Simulation summary

r²SCAN run on wurtzite lithium fluoride (space group P63mc), +2% biaxial strain in the (0001) plane, other dimensions held finished: computed direct gap Eg,dir = 8.278 eV; vs experiment: unstrained LiF (Fm-3m): band gap 13.6 eV (direct, at zone centre)
PBE0 run on BeCd2SSe2 (space group I-4m2) finished: computed direct gap Eg,dir = 2.825 eV
GW (G0W0 from PBE) run on Al3P2As (space group Imm2), -2.25% uniaxial strain along [001], other dimensions held finished: computed direct gap Eg,dir = 2.284 eV
HSE run on Zn2MgO3 (space group I-4m2), +2.4% biaxial strain in the (001) plane, other dimensions held finished: computed direct gap Eg,dir = 3.026 eV; vs experiment: Zn2MgO3 (alloy, P63mc): band gap 3.99 eV (film, optical transmission)
PBE0 run on SnTiBa2O6 (space group P4/mmm), at 6 GPa finished: computed direct gap Eg,dir = 4.284 eV
GGA-PBEsol run on LiOH (space group R3m), -3% uniaxial strain along [0001] finished: computed direct gap Eg,dir = 4.789 eV
HSE06@PBE run on Pb2GaTaN4 (space group P4mm), at 9 GPa finished: computed direct gap Eg,dir = 1.280 eV
GGA-PBE run on TiHfPb2O6 (space group Pmm2), +0.8% biaxial strain in the (001) plane finished: computed direct gap Eg,dir = 2.385 eV
r²SCAN run on scandium tantalate (space group Cmmm) finished: computed direct gap Eg,dir = 3.030 eV
PBE+U run on Ti2PbCaO6 (space group Pmm2), on the lattice of CaPbZr2O6 finished: computed direct gap Eg,dir = 2.622 eV
HSE06@PBE run on ZnCdMg2S4 (space group Pm), +0.75% biaxial strain in the (010) plane finished: computed direct gap Eg,dir = 3.086 eV
HSE run on MoWS4 (space group P-6m2), -1% biaxial strain in the (0001) plane finished: computed direct gap Eg,dir = 2.289 eV; vs experiment: unstrained Mo0.5W0.5S2 (alloy, 2H, P63/mmc): smallest direct gap 1.94 eV (80 K, reflectance spectroscopy)
HSE06@PBE run on As4P3Cl3 (space group Pc), +1.5% biaxial strain in the (001) plane finished: computed direct gap Eg,dir = 1.222 eV
mBJ run on SnHf3O8 (space group Pmm2) finished: computed direct gap Eg,dir = 4.120 eV
r²SCAN run on BiLi3S3 (space group R3c) finished: computed direct gap Eg,dir = 3.150 eV
HSE06@PBE run on LaCsNF (space group R3m), +3% uniaxial strain along [11-20], other dimensions held finished: computed direct gap Eg,dir = 2.426 eV
DFT-LDA run on CsLuHf2O6 (space group Amm2), at 1.5 GPa finished: computed direct gap Eg,dir = 4.317 eV
GGA-PBE run on 1T-tin diselenide (space group P-3m1), +2.25% uniaxial strain along [11-20] (remark: doubtful: the gap is so narrow that the bands may be crossed or inverted) finished: computed direct gap Eg,dir = 0.595 eV; vs experiment: unstrained SnSe2 (P-3m1): smallest direct gap 1.62 eV (optical measurement)
HSE06+D3(BJ) run on AlGa2As3 (space group P3m1), on the lattice of In2AlAs3 finished: computed direct gap Eg,dir = 0.279 eV
HSE06@PBE run on sodium bismuth fluoride (space group R-3m) finished: computed direct gap Eg,dir = 6.056 eV
r²SCAN run on Ti2HfBa3O9 (space group P4mm) finished: computed direct gap Eg,dir = 2.350 eV
r²SCAN run on willemite-II silicon nitride (space group I-43d) finished: computed direct gap Eg,dir = 4.941 eV; vs experiment: Si3N4 (Fd-3m): band gap 4.85 eV (powder, soft X-ray emission and absorption)
GW (G0W0 from LDA) run on HfSnS2Se2 (space group P3m1), -2.4% biaxial strain in the (0001) plane finished: computed direct gap Eg,dir = 1.601 eV
PBE0 run on CaF2 (space group Fm-3m) finished: computed direct gap Eg,dir = 10.21 eV; vs experiment: smallest direct gap 12.1 eV (far-UV reflectance)